DFT results

[revPBE] Ag3Ba4Ge20 [Pm-3n]: volume = 25.3 Å3/atom [expt.: volume 23.59 Å³/atom (diffraction)]
[vdW-DF2] BiIO4 [Pca2_1]: volume = 16.4 Å3/atom [expt.: volume 14.96 Å³/atom (296 K, diffraction)]
[revTPSS] α-Cd3P2: volume = 23.5 Å3/atom [expt.: Cd3P2 (Pn-3m): volume 22.25 Å³/atom (diffraction)]
[BLYP] Ag8GeS6 [Pna2_1] (remark: it relaxed far from the starting structure): volume = 23.1 Å3/atom [expt.: volume 19.99 Å³/atom (diffraction)]
[SCAN] C54 Si2Ti [Fddd]: volume = 13.9 Å3/atom [expt.: volume 14.14 Å³/atom (diffraction)]
[r2SCAN+rVV10] BaCuFSe [P4/nmm]: volume = 20.1 Å3/atom
[HSE06] RhAs3 [Im-3]: volume = 18.9 Å3/atom [expt.: volume 18.86 Å³/atom (diffraction)]
[vdW-DF3-opt2] rhombohedral S: volume = 22.2 Å3/atom [expt.: volume 24.10 Å³/atom (diffraction)]
[r2SCAN] EuGa2Se4 [Fddd]: volume = 26.5 Å3/atom [expt.: volume 26.18 Å³/atom (diffraction)]
[BLYP] C1b MnNiSb: volume = 18.2 Å3/atom [expt.: volume 17.23 Å³/atom (diffraction)]
[PBE+D3] ε-Cu3Sn [Cmcm]: volume = 13.8 Å3/atom [expt.: volume 14.29 Å³/atom (293 K, diffraction)]
[RPBE] tetragonal BaMoO4: volume = 18.2 Å3/atom [expt.: volume 16.67 Å³/atom (298 K, diffraction)]
[SCAN] TlCr5Se8 [C2/m]: volume = 21.5 Å3/atom [expt.: volume 20.76 Å³/atom (diffraction)]
[vdW-DF2] Mo4O15Y2 [P2_1/c]: volume = 17.1 Å3/atom [expt.: volume 15.79 Å³/atom (293 K, diffraction)]
[vdW-DF2] CrCs2O4 [Pnma]: volume = 22.6 Å3/atom [expt.: volume 20.71 Å³/atom (diffraction)]
[r2SCAN0] rock-salt SrTe: volume = 37.5 Å3/atom